We ran PBEsol on S in Pm-3m and found that its lattice constant a is 2.542 Å, its density is 3.240 g/cm³, its mean distance to the nearest neighbour is 2.542 Å and its mean distance from S to its 6 nearest neighbours is 2.542 Å. Experiment gives S (Fddd) a density of 2.06 g/cm³ (specific gravity).
We ran PBE+SOC on BeAu(001) in P2_13 (t_film = 7.0 Å) and found that its density of states within about 0.2 eV of the Fermi level is 0.306 states/eV per atom.
When ordered Sn0.75Si0.25O2 in Immm is calculated with rigid-ion Morse (force field), the shear modulus (Hill average) is 114.5 GPa, the Young's modulus (Hill average) is 294.0 GPa, the highest zone-centre vibration of the computed cell is 931.7 cm⁻¹, the energy of mixing from SnO2 and SiO2 in the P42/mnm structure is 75.82 meV/atom, the Poisson's ratio (Hill average) is 0.283 and the longitudinal speed of sound in a polycrystal is 7.688 km/s.
When VNb2B3 in I4/mmm is calculated with LDA (remark: doubtful: the cell and its end members may not have kept one structure), the energy of mixing from VB and NbB in the Fm-3m structure is 65.22 meV/atom.
We ran PBEsol on a (001) thin film of Ru (~9 Å thick, outermost Ru replaced by Ir) and found that its work function is 5.5 eV.
We ran PBEsol on the (11-20) surface of SnSi2 in P3m1 (4.1 Å film, hydrogen-capped) and found that its electron affinity is 3.1 eV.
When a (110) slab of clausthalite (PbSe) (t_film = 13.1 Å) is calculated with PBE, the ionization energy is 4.5 eV.
When NiTiSi2(100) in Pmn2_1 (t_film = 7.6 Å) is calculated with PBEsol, the work function is 4.3 eV.
We ran PET-OMat-S+D3(BJ) (machine-learned potential) on a 2D sheet of PtSnS4 in C2/m (2L) and found that its cleavage energy is 0.4 J/m2.
When a sheet of HfTiTe4 is calculated with HSE06, the electron affinity is 4.8 eV.
When NbTiCN(11-20) in R3m (t_film = 6.1 Å) is calculated with SevenNet-0 (machine-learned potential), the surface energy is 2.4 J/m2.
We ran r2SCAN on Bi2GeO5 in Cmc21 and found that its lattice constant a is 15.73 Å, its lattice constant b is 5.516 Å and its lattice constant c is 5.401 Å. Experiment gives it a = 15.667, b = 5.493, c = 5.376 Å (diffraction, on the paper's own axes).
We ran EAM (force field) on the (111) surface of Au in Fm-3m (11.8 Å film) and found that its surface energy is 0.8 J/m2. In the lab, Au (Fm-3m) shows a mean surface energy of 1.35 J/m² (solid-vapor).
We ran vdW-DF2 on the (001) surface of orthorhombic Bi2Se3 in Pnma (17.1 Å film) (remark: doubtful: it includes the strain energy of another functional's geometry) and found that its surface energy is 0.3 J/m2.
We ran PBE on HfCo2Si2(100) in I4/mmm (t_film = 5.5 Å) and found that its work function is 4.5 eV.
When the (010) surface of CdSb in Pbca (8.4 Å film) is calculated with PBEsol, the electron affinity is 3.9 eV.
We ran rev-vdW-DF2 on NbHfS4 in P2/m and found that its density of states within about 0.2 eV of the Fermi level is 0.398 states/eV per atom, its shear modulus (Hill average) is 33.24 GPa, its Young's modulus (Hill average) is 80.56 GPa and its Poisson's ratio (Hill average) is 0.212.
When YFeNi2Pt2 in Amm2 is calculated with r2SCAN, the density of states within about 0.4 eV of the Fermi level is 0.757 states/eV per atom, the spin polarisation near the Fermi level is -42.91 % and the largest spin moment on one atom is 3.074 μB.
When a (111) slab of cuprite (Cu2O) (t_film = 12.2 Å) is calculated with PBEsol, the ionization energy is 4.8 eV. Experiment gives it an ionisation energy of 5.78 eV ((111) face, 90 K, 6 eV laser photoemission).
We ran PBEsol on MgCdZn2O4 in Amm2 and found that its mean electron mass is 0.17 m_e.
We ran PBEsol on a (101) thin film of Fe2LaP2 (approximately 7 Å thick, indexed in the ordered unit cell, with Bi on the outermost P sites) and found that its work function is 4.3 eV.
When the (110) surface of Zn2SiO4 in I-42d (7.5 Å film) is calculated with PBEsol, the calculated band gap is 2.3 eV. When bulk Zn2SiO4 (willemite, R-3) is measured, the band gap is 5.4 eV.
When NbTiSi2 in Immm is calculated with rev-vdW-DF2 (remark: doubtful: it includes the strain energy of another functional's geometry), the energy of formation is -0.5 eV/atom.
We ran LDA on a 2D sheet of CrPSe4 in C2/m (2L) and found that its cleavage energy is 0.2 J/m2.